Calculations on a (001) film of MgRuO4 (about 8 Å thick ({101} on the underlying tetragonal axes)) with hybrid DFT (HSE06) (remark: doubtful) yield a calculated smallest direct gap of 0.544 eV. Calculations on In3Ga3STe5 in Cm with HISS yield a calculated smallest direct gap of 1.539 eV and a hole mass (harmonic mean over directions) of 0.337 m_e. With HSE12, we obtain for a (11-20)-oriented surface of Na4AgI5 in R-3m, no. 166 (4.5 Å film) a calculated smallest direct gap of 4.202 eV. With HSE03, we obtain for AgCd2GaSe4 in Cm, no. 8 a calculated smallest direct gap of 0.490 eV. As measured, AgCd2GaSe4 (Pmn21) has a band gap of 1.7 eV (293 K, optical absorption edge). With HISS+SOC, we obtain for the (010) surface of AgCdGaTe3 in Cm (4.4 Å film) a calculated smallest direct gap of 2.752 eV. With N12-SX, we obtain for the (110) surface of NaO in Cmce (8.6 Å film) a calculated smallest direct gap of 3.090 eV. Calculations on a (11-20)-oriented surface of MgBe2P2 in P-3m1, no. 164 (5.4 Å film) with LAK yield a calculated smallest direct gap of 1.379 eV. Calculations on a (100)-oriented surface of In2GaAs2Sb in I-4m2, no. 119 (6.4 Å film) with HSEsol yield a calculated smallest direct gap of 0.919 eV. With TASK, we obtain for a (010)-oriented surface of Ga2Al2NP3 in Cm, no. 8 (3.7 Å film) a calculated smallest direct gap of 3.426 eV. With HSE12, we obtain for In2SnO5 in Cmcm a calculated smallest direct gap of 3.559 eV. Calculations on the (010) surface of Cu2SiS3 in Fdd2 (11.0 Å film) with hybrid DFT (HSE06) yield a calculated smallest direct gap of 2.430 eV. When bulk Cu2SiS3 (Cc) is measured, the band gap is 2.56 eV (powder). With PBEsol+D3(BJ), we obtain for GaAl2As3 in Cmc21, no. 36 a calculated smallest direct gap of 1.460 eV.